First-principles data

Calculations on GaIn₂SSe₂ (space group P3m1) (+1.2% shear, axes [11̄00] and [0001]) with rev-vdW-DF2 yield a directionally averaged hole effective mass (harmonic mean) of 0.123 m₀, a strain energy of 0.127 meV per atom and a shear stress τ of 0.130 GPa.
With GGA-PBEsol, we obtain for AsBiGa₂ (space group I4̄2d) (P = 3 GPa) a mean atomic volume of 25.5 Å³ per atom.
With DD-RSH-CAM, we obtain for C8H9N3O2Se2 (space group P-1) (on the lattice of C8H9N3O2S2) a calculated bandgap energy of 4.59 eV.
Calculations on CuSbS2 (space group Pnma) (at 3 GPa) with HSE yield a strong-absorption onset (α = 10 μm⁻¹) of 2.408 eV, a reflectance R at λ = 589 nm of 34.49 %, a real part of the complex refractive index at 589 nm of 3.844, an extinction coefficient at 589 nm of 0.081, a real part of the complex refractive index at 193 nm of 2.145 and an extinction coefficient at 193 nm of 1.764.
Calculations on MnO₄ (space group P2/m) (without spin polarization) with TM yield a density of states within about 0.4 eV of the Fermi energy of 0.660 states/eV per atom.
Calculations on Al₂O₆W (space group P3̄1m) with HSE06+BSE yield a binding energy of the first direct exciton of 1.013 eV, a lowest optically allowed excitonic transition energy of 3.518 eV and an index of refraction at 589 nm (excitons included) of 2.322.
With GGA-PBEsol, we obtain for Hf₂MgNi₉ (space group P4/mmm) (under biaxial strain of +0.8% in the (001) plane) a density of states within about 0.4 eV of the Fermi energy of 0.881 states/eV per atom, a spin polarisation in the vicinity of the Fermi level of -16.48 %, a largest on-site spin moment of 0.305 Bohr magnetons and a mean in-plane normal stress in the tension-positive convention of 1.981 GPa.
With r²SCAN, we obtain for NiTi (space group P31m) (-2% strain applied along the [0001] axis) (remark: doubtful: the average over energy may be far from the value at the Fermi level itself, and can even change the other way) a density of states within about 0.4 eV of the Fermi energy of 0.937 states/eV per atom.
With PBEsol+DMFT, we obtain for Co₂MgTa (space group Fm3̄m) a largest screened d-shell local moment in the paramagnetic phase of 0.342 Bohr magnetons, a maximum instantaneous local moment of a d shell of 1.416 Bohr magnetons and a mass enhancement m*/m of 1.593.
With r²SCAN, we obtain for V5S4 (space group I4/m) (+2.4% biaxial strain in the (100) plane) a c of 3.244 angstrom, a crystallographic density D_x of 4.898 g/cc, a mean nearest-neighbour (NN) spacing of 2.357 angstrom, a shortest center-to-vertex distance in the V coordination polyhedron of 2.324 angstrom, a longest V–neighbour distance in the first coordination sphere of 2.635 angstrom and a (100) out-of-plane strain of -2.104 %. In experiments on unstrained V5S4 (I4/m), a = 8.988, c = 3.224 Å (diffraction).
Calculations on ordered K₂Na₀.₂₅Li₀.₇₅As (space group Imm2) with GGA-PBEsol yield an electron effective mass m* of 0.12 m₀.
With GGA-PBEsol, we obtain for Lu2AsTe (space group P-6m2) a formation energy per atom of -1.31 eV per atom.
With PET-OMAD-S (machine-learned potential), we obtain for CaCl₆In₂Pb (space group R3) an elastic stiffness coefficient c44 of 8.70 GPa, a ν_VRH of 0.375, a longitudinal wave speed c_L in a polycrystal of 2.750 km/s, a shear sound speed (polycrystalline) of 1.228 km/s and a Debye temperature Θ_D from the average sound velocity of 131.3 K.
With GGA-PBEsol, we obtain for Ir₇Zn (space group Fm3̄m) a formation energy per atom of -0.02 eV per atom.
Calculations on CuInO₆Si₂ (space group R3) with HSE yield an electron effective mass m* of 0.36 m₀.
With GGA-PBEsol, we obtain for Cu₂SiTe₄Zn (space group P1) a mean atomic volume of 26.0 Å³ per atom.
With DD-RSH-CAM, we obtain for C₈H₂₀Cu₂I₂N₄S₄ (space group P1̄) (P = 0.5 GPa) a calculated bandgap energy of 4.72 eV.
With GGA-PBEsol, we obtain for F₆InV (space group Fm3̄m) (remark: doubtful: the average over energy may be far from the value at the Fermi level itself, and can even change the other way) a density of states within about 0.2 eV of the Fermi energy of 1.005 states/eV per atom.
Calculations on GaLaO (space group P4/nmm) with MACE-MPA-0 (machine-learned potential) (remark: without LO-TO splitting) yield a maximum zone-center phonon frequency (no LO-TO splitting) of 429 cm^-1.
With PBEsol+DMFT, we obtain for SrRu2Sn2 (space group I4/mmm) a largest screened d-shell local moment in the paramagnetic phase of 0.096 Bohr magnetons, a maximum instantaneous local moment of a d shell of 1.446 Bohr magnetons and a mass enhancement m*/m of 1.160.
Calculations on As₆BiRb₃Se₁₂ (space group P3̄) with r2SCANh yield a calculated direct band gap of 2.476 eV.
Calculations on Cr₂GaO₆V (space group R3) with MVS (remark: not the ground state) yield a largest on-site spin moment of 3.020 Bohr magnetons.
Calculations on NiSn₂U₂Zn (space group P6̄m2) (under biaxial strain of +3% in the (0001) plane) with HSE yield a net magnetic moment μ of 1.05 μB/atom.
Calculations on BaFLaS₂ (space group P4/nmm) with HSE yield a calculated direct band gap of 1.346 eV.
Calculations on NaCuC2 (space group P4/mmm) with HSE yield a calculated direct band gap of 2.344 eV and a median optical transition energy of 6.633 eV.
Calculations on Sn2PbSi5 (space group Cmm2) (on the lattice of Sn2GeSi5) with r²SCAN yield a mean nearest-neighbour (NN) spacing of 2.424 angstrom and a mean distance between the lead site and the 4 closest atoms of 2.634 angstrom.
With GGA-PBEsol, we obtain for Co₄Ni₃ (space group I4/mmm) a density of states within about 0.2 eV of the Fermi energy of 1.119 states/eV per atom, a spin polarisation in the vicinity of the Fermi level of -72.65 % and a largest on-site spin moment of 1.623 Bohr magnetons.
Calculations on O₅V₂ (space group Pbam) with GLLB-SC yield an electron effective mass m* of 1.25 m₀.
With LDA (VWN), we obtain for Ir₂VZn (space group P4/mmm) a density of states within about 0.2 eV of the Fermi energy of 0.743 states/eV per atom and a mean Fermi speed of 5.067 10⁵ m/s.
Calculations on Ga₂MnSe₄ (space group I4̄) (AFM ↑↑↓↓) with HSE yield a calculated bandgap energy of 2.58 eV. In the lab, Ga2MnSe4 (defective chalcopyrite, I-4) shows a band gap of 2.67 eV (single crystal, 0 K, temperature-dependent optical absorption).
With DFT-LDA, we obtain for Ba₂FeO₅ (space group I4mm) (magnetic moments in a 120° spiral) a calculated bandgap energy of 0.00 eV.
With r²SCAN, we obtain for Ba₂CaSe₆Ta (space group C2/m) a calculated bandgap energy of 0.00 eV.